Computed values

| Compound | Symmetry | Theory | Remark | Computed bandgap [eV] | experiment |
|---|---|---|---|---|---|
| CaPdP2O7 | Imma, #74 | HSE06 | - | 2.4 | - |
| Mg2HgS3 | Cmc2_1, #36 | HSE06 | - | 3.0 | - |
| MgZn3O4 | Cm | r²SCANh | - | 2.7 | Mg0.25Zn0.75O (alloy, wurtzite, P63mc): band gap 3.8 eV (film, 300 K, optical absorption) |
| YZrO3 | C2 | HSE06 | - | 1.2 | - |
| SrHf4N6 | Cmcm, #63 | HSE06 | - | 1.4 | - |
| Ca2ScTaO6 | P21/c | r²SCAN | - | 4.3 | - |
| Cs2Sb4O11 | C2/m, #12 | HSE06 | - | 3.9 | - |
| SrZrTeO6 | P312, #149 | HSE06 | - | 4.5 | - |
| SrGa2P2 | R-3m, #166 | HSE06 | - | 0.5 | - |
| Gd2MgPtO6 | P21/c | HSE06 | - | 3.9 | - |
| Zn2BeO3 | Imm2, #44 | HSE06 | - | 3.6 | - |
| Y2Te3 (yttrium(III) telluride) | Fddd, #70 | r²SCAN+D4 | - | 0.9 | - |
| Hg2ZnTe3 | Cc, #9 | HSE06 | - | 0.7 | - |
| Cu2ZnSiTe2S2 | C2, #5 | HSE06 | - | 1.8 | - |
| Mg4MnS5 | I-4, #82 | HSE06 | - | 4.0 | - |
| cubic perovskite strontium titanate | - | HSE06 | - | 3.4 | band gap 3.2 eV (bulk) |
| YZnPO | R-3m, #166 | HSE06 | - | 2.1 | - |
| ScHfN | P-6m2, #187 | r²SCAN | - | 0.0 | - |
| CaCd7O8 | P-6m2 | HSE06 | - | 1.3 | - |
| Pm2S3 (promethium(III) sulfide) | R-3c, #167 | HSE06 | 4f levels left out | 3.4 | - |
| MgZrO3 (magnesium zirconate) | R3c, #161 | DD-RSH-CAM with spin-orbit coupling | - | 7.9 | - |
| InGaAl2O6 | C2/c, #15 | DD-r²SCANH with spin-orbit coupling | - | 5.1 | - |
| InAl2P3 | Cc, #9 | HSE06 | - | 2.3 | - |
| Ga4SnO8 | C2/m, #12 | HSE06 | - | 4.1 | - |